Formula & Space group & experiment & Method & Bulk elastic modulus [GPa] \\
\hline
Pd5 Se1 Zn1 & P4/mmm & - & DFT-r2SCAN & 152 \\
Al6 Au1 Si4 Tb2 & R$\bar{3}$m & - & DFT-r2SCAN & 91 \\
O24 P6 Ti3 V2 W1 & R3 & - & r²SCAN+U & 135 \\
La6 P2 Pt1 S3 & C2/m & - & r²SCAN+rVV10 & 79 \\
Al1 La1 Te2 & Pm & - & r²SCAN+rVV10 & 53 \\
Cr1 Fe1 Zr1 & Amm2 & - & DFT-r2SCAN & 103 \\
V5Mn3 & P4/mmm & - & DFT-r2SCAN & 76 \\
As1 Ba2 Sb1 Zn1 & P2$_1$/m & - & r²SCAN+rVV10 & 32 \\
N2 S1 Sr2 & C2/c & - & DFT-r2SCAN & 55 \\
S7 Se1 Ta3 W1 & R3m & - & r²SCAN+rVV10 & 55 \\
C6H8Be2F6N4 & C2/c & - & r²SCAN+rVV10 & 26 \\
Al1 Pt1 Sc1 & Pnma & - & DFT-r2SCAN & 136 \\
Hf3Ti2Al4 & C2/m & - & DFT-r2SCAN & 118 \\
Mg1 Ni2 Sc1 & P4/mmm & - & DFT-r2SCAN & 102 \\
ScInS3 & Cmc21 & - & r²SCAN+rVV10 & 40 \\
Nb2 Si6 Ti1 & C222 & - & DFT-r2SCAN & 173 \\
ordered GeTe$_{0.5}$Se$_{0.5}$ & R$\bar{3}$m & GeTe0.5Se0.5 (alloy, R3m): bulk modulus 43 GPa (synchrotron powder XRD in a diamond anvil cell) & DFT-r2SCAN & 57 \\
C18H18AuN6NaO2S6 & P-1 & - & r²SCAN+rVV10 & 14 \\
S2 Sb1 & C2/m & - & r²SCAN+rVV10 & 32 \\
Y5BiTe5 & C2/m & - & r²SCAN+rVV10 & 52 \\
Ag2 S2 Sn1 Te1 & Imm2 & - & r²SCAN+rVV10 & 52 \\
Sc2PO & R-3m & - & DFT-r2SCAN & 130 \\
Hf2RuPd & P4/mmm & - & DFT-r2SCAN & 183 \\
Al2 Ba3 Ga2 & Immm & - & DFT-r2SCAN & 28 \\
Ag1 Fe1 Pd6 & P4/mmm & - & DFT-r2SCAN & 170 \\
Cu3 Ni1 & Pmmm & - & DFT-r2SCAN & 180 \\
Sr1 Y2 Zn3 & P4/mmm & - & DFT-r2SCAN & 50 \\
Ge4 Ir1 Ni3 Sr2 & P$\bar{4}$m2 & - & DFT-r2SCAN & 95 \\
P2 S3 Sc6 Sn1 & C2/m & - & DFT-r2SCAN & 90 \\
Al1 Sr12 Zn6 & Im$\bar{3}$ & - & DFT-r2SCAN & 19 \\
Hf3Fe4P4 & Immm & - & DFT-r2SCAN & 168 \\
Hf1 Mn3 Rh4 & Im$\bar{3}$m & - & DFT-r2SCAN & 185 \\